| Formula | Space group | System | Theory | Result | measured |
|---|---|---|---|---|---|
| Al1 Co2 Nb1 | No. 123 | - | PBEsol | Θ$_{D}$ (elastic) 508.4 K | - |
| alpha-Sn | - | -3% biaxial strain parallel to (001), zero out-of-plane strain | PET-OMAD-S (machine-learned potential) | strain energy 18.93 meV/atom; average in-plane normal stress (+ tensile, − compressive) -3.036 GPa | - |
| MgO | Fm-3m | - | SCAN | volume 9.3 Å3/atom | volume = 9.35 Å³/atom (300 K, diffraction) |
| Al1 Ru1 Ti2 | No. 123 | same cell size and shape as Ti$_{2}$RuCu | PBEsol | phonon-limited in-plane resistivity ρ$_{ab}$ at 300 K 37.84 uOhm cm; phonon-limited resistivity along the c axis at 300 K 71.17 uOhm cm; electron-phonon coupling strength λ 0.569; 300 K electron mean free path 2.863 nm | - |